First-principles data

With HSE06, we obtain for CdCu3SnSiO8 (R3m, No. 160) (under biaxial strain of -2% in the (0001) plane) a computed band gap of 2.98 eV.
With PET-OMAD-S (machine-learned potential), we obtain for SeSnO4 (Cmmm) a bulk modulus B_0 of 173 GPa.
Calculations on white tin (Sn) with PW91 yield a computed band gap of 0.00 eV. As measured, Sn (I41/amd) has a band gap of 0 eV (a metal, no gap).
Calculations on Hg5Zn3SSe7 (R3m, No. 160) with PBEsol yield a formation energy per atom of -0.34 eV/atom.
Calculations on ordered In0.5Ga0.5N (P3m1, No. 156) (+1% axial strain in the [0001] direction) with GFN1-xTB (tight binding) yield a ΔE vs. the undeformed cell of 0.642 meV atom⁻¹ and a uniaxial stress σ (positive in tension) of 1.396 GPa.
Calculations on C (R-3m, No. 166) (under biaxial strain of +1.6% in the (0001) plane) with rev-vdW-DF2 yield an average volume per atom of 9.3 Å³/atom. Measurements on unstrained C (Fd-3m) find a volume of 5.67 Å³/atom (diffraction).
Calculations on Ru2RhNi (Pmmm, No. 47) with AM05 yield a near-Fermi-level density of states (DOS, window half-width ≈ 0.2 eV) of 1.344 states/eV per atom and an average Fermi velocity of 3.283 10⁵ m/s.
Calculations on TiMoCu (F-43m, No. 216) with r2SCAN yield a formation energy per atom of 0.95 eV/atom.
Calculations on SnCuO2 (P4mm, No. 99) with LDA yield an average volume per atom of 15.0 Å³/atom.
With MACE-MPA-0 (machine-learned potential), we obtain for layered Li2MnO3 (under biaxial strain of -3% in the (001) plane) a ΔE vs. the undeformed cell of 17.74 meV atom⁻¹ and a mean in-plane stress σ_∥ (positive = tensile) of -11.52 GPa.
Calculations on Co2Cr3MnO8 (R-3m) with r2SCAN yield a largest atomic spin magnetic moment of 3.900 μ_B.
With PBE, we obtain for Co2Cu (P4/mmm, No. 123) (cell parameters taken from Ga2Cu) a near-Fermi-level density of states (DOS, window half-width ≈ 0.2 eV) of 1.988 states/eV per atom, an average Fermi velocity of 1.656 10⁵ m/s, a spin polarisation in the vicinity of the Fermi level of -82.61 % and a largest atomic spin magnetic moment of 1.975 μ_B.
Calculations on NaCl-type CeS (cell parameters taken from LaS) with PBEsol (remark: doubtful) yield a near-Fermi-level density of states (DOS, window half-width ≈ 0.2 eV) of 3.145 states/eV per atom and a spin polarisation in the vicinity of the Fermi level of 63.31 %.
With Stillinger-Weber (force field), we obtain for HgCd3S3Se (P3m1, No. 156) a wavenumber of the lowest-lying optical phonon at the Brillouin zone centre (negative if imaginary) of 46.91 1/cm.
Calculations on GaHfP2F (P-6m2, No. 187) with PBE yield a formation energy per atom of -1.00 eV/atom.
With PBEsol, we obtain for VMnFe4 (P63mc) (remark: doubtful) a near-Fermi-level density of states (DOS, window half-width ≈ 0.4 eV) of 1.361 states/eV per atom, a spin polarisation in the vicinity of the Fermi level of -6.86 % and a largest atomic spin magnetic moment of 2.943 μ_B.
Calculations on a nanosheet of Sn3S4Se2 (uniaxial strain of +1.5% in the sheet plane, transverse to the shortest primitive vector, no Poisson relaxation) with PBE+D3 yield a hole effective mass (harmonic mean over directions) of 0.394 m_0.
With PBEsol, we obtain for Ti4PtNi3Si4 (Pm, No. 6) (under biaxial strain of +1.2% in the (001) plane) an average volume per atom of 13.5 Å³/atom.
Calculations on ZnHgS2 (P-4m2) (+0.75% uniaxial strain along [100]) with PBEsol yield a wavenumber of the lowest-lying optical phonon at the Brillouin zone centre (negative if imaginary) of 42.45 1/cm.
With HSEsol, we obtain for Pb2SbVO6 (Amm2, No. 38) a computed band gap of 0.00 eV.
Calculations on Ba2SnTiO6 (P4/mmm, No. 123) with PBE yield a m_e* of 0.29 m_0.
Calculations on HfN (Fm-3m, No. 225) (cell parameters taken from NbN) with r2SCAN yield a near-Fermi-level density of states (DOS, window half-width ≈ 0.2 eV) of 0.274 states/eV per atom and an average Fermi velocity of 11.84 10⁵ m/s.
With rev-vdW-DF2, we obtain for ordered MoS0.5Te1.5 (P3m1, No. 156) an average volume per atom of 23.2 Å³/atom.
With PBE, we obtain for LaPt5 (P6/mmm, No. 191) (remark: doubtful) a near-Fermi-level density of states (DOS, window half-width ≈ 0.2 eV) of 0.732 states/eV per atom.
With GW (G0W0@PBE), we obtain for KNbO3 (Pm-3m) a computed band gap of 2.40 eV.
Calculations on ScAlN2 (P4/mmm) with rSCAN yield an average volume per atom of 10.0 Å³/atom.
Calculations on LiAsO2 (P3m1, No. 156) with PBE+D3(BJ) yield a computed minimum direct band gap of 2.332 eV.
Calculations on YRh3C (Pm-3m, No. 221) (-1.5% axial strain in the [111] direction) with LDA yield a ΔE vs. the undeformed cell of 2.208 meV atom⁻¹ and a uniaxial stress σ (positive in tension) of -3.445 GPa.
With MACE-MPA-0 (machine-learned potential), we obtain for ordered Sn0.25Si0.625Ge0.125 (P3m1, No. 156) (+0.5% axial strain in the [11-20] direction) a ΔE vs. the undeformed cell of 0.161 meV atom⁻¹ and a uniaxial stress σ (positive in tension) of 0.429 GPa.
Calculations on TiMoN (I-4m2) (+2% uniaxial strain along [001], other dimensions held) with RPBE yield a computed band gap of 0.00 eV.
With WC, we obtain for CaCdO2 (P4/mmm, No. 123) an average volume per atom of 14.3 Å³/atom.
With PBE+D3(BJ), we obtain for Ga2PAs (P3m1) a computed minimum direct band gap of 0.731 eV. When GaP0.5As0.5 (alloy, F-43m) is measured, the smallest direct gap is 2.04 eV (polycrystal, 1e+17 carriers per cm³, 300 K, electroreflectance).